## EuGd2BeO5 (P21/c)
DFT-r2SCAN results
elongation of the equilibrium shape: 1.002
flatness of the equilibrium shape: 1.16
share of the equilibrium shape on its main form of face: 20 %
mean surface energy of the equilibrium shape: 1.27 J/m²
formation energy of a 5 nm particle: -3.300 eV per atom
sphericity of the equilibrium shape: 0.94

## tetragonal MoCd24Hg7Te32 (P-42m, tetragonal)
r2SCAN+rVV10 results
volume: 34.5 Å³ per atom

## o-Ni4B3
DFT-PBEsol results
volume: 8.2 Å³ per atom
experimental value: volume 8.36 Å³/atom (diffraction)

## monoclinic NiNb2As(012) slab (P2_1/m, monoclinic), treated as non-magnetic
DFT-r2SCAN results
work function: 4.26 eV

## monoclinic W5Nb2Ta5 (C2/m, monoclinic)
DFT-r2SCAN results
net magnetic moment: 0.00 μB per atom

## beta-MoSi2 (P6222)
DFT-HSE06 results
computed band gap: 0.53 eV

## HfTaB3 (Cmcm), (111) surface
DFT-r2SCAN results
surface energy: 3.17 J/m²

## orthorhombic Pt24MgCa7O48 (Cmmm, orthorhombic)
DFT-r2SCAN results
remark: without LO-TO splitting
highest zone-center phonon frequency: 728 cm⁻¹

## YNiBC (P4/nmm), (111) surface, no spin
DFT-r2SCAN results
work function: 3.83 eV

## orthorhombic BeTa(130) slab (Cmcm, orthorhombic)
DFT-PBEsol results
work function: 4.75 eV

## orthorhombic Al2Ga9Y3 (Immm, orthorhombic)
DFT-r2SCAN results
density: 5.99 g/cm³
energy above competing phases: 31 meV/atom
cohesive energy: 3.70 eV/atom
states at Fermi level: 0.25 per eV per atom

## tetragonal MnHf2Si2(310) slab (P4/mbm, tetragonal)
DFT-r2SCAN results
work function: 4.03 eV